r2SCAN meta-GGA gives ZnAg₃La₄ [P4/mmm, No. 123] (at 8 GPa) (remark: without LO-TO splitting) a maximum zone-center phonon frequency (no LO-TO splitting) of 143 cm-1. r2SCAN meta-GGA predicts that CdCN₂ [I4̄2d, No. 122] (on the lattice of ZnCN2) has an average nearest-neighbor distance of 1.441 Å and a ⟨d⟩ from the Cd site to its 4 NNs of 2.176 Å. DFT (PBEsol) gives LaAlWO6 [P312] a ΔHf of -2.88 eV per atom. DFT-LDA predicts that Mo₆Ta [R3̄m, No. 166] has a DOS within ~0.2 eV of EF of 0.503 states/eV per atom. DFT-LDA predicts that TiPtNi2 [P4/mmm] has a V/N of 12.2 Å3/atom. optB88-vdW gives Cu₃PtRh₂ [Amm2, No. 38] a V/N of 13.4 Å3/atom. r²SCAN+rVV10 gives AlCoMn₂ [F4̄3m, No. 216] (+1.5% shear strain between [110] and [001]) (remark: doubtful: the run may have ended in a false, metastable or unconverged electronic or spin state) a maximum atom-resolved spin moment of 3.655 Bohr magnetons. SevenNet-0 (machine-learned potential) gives In3BAl2Sb6 [Pmm2] a Voigt–Reuss–Hill shear modulus of 11.90 GPa, a Young's modulus (Voigt–Reuss–Hill average) of 32.69 GPa, a Hill-averaged Poisson ratio of 0.374, an empirical-model Hv of 1.797 GPa, a longitudinal wave velocity of the polycrystalline aggregate of 3.393 km s⁻¹ and a transverse sound velocity vt of the polycrystalline aggregate of 1.524 km s⁻¹. r²SCAN+D3(BJ) predicts that TiHf₂S₆ [P3̄m1, No. 164] has a lowest ω_opt(Γ) (< 0 if imaginary) of 20.54 cm-1. In experiments on unstrained IrTaGe (cubic half-Heusler (LiAlSi-type), F-43m), the band gap is 1.64 eV (ceramic, 300 K, UV-vis diffuse reflectance). HISS predicts that half-Heusler IrTaGe (+2% biaxial strain in the (110) plane) has a theoretical energy gap of 1.81 eV. DFT (PBEsol) predicts that SrHfN2 [R-3m] (on the lattice of CaHfN2) (remark: without LO-TO splitting) has a maximum zone-center phonon frequency (no LO-TO splitting) of 663 cm-1. DFT (PBEsol) predicts that NiAs-type IrSb (+1.2% uniaxial strain along [1-100]) has a V/N of 19.4 Å3/atom.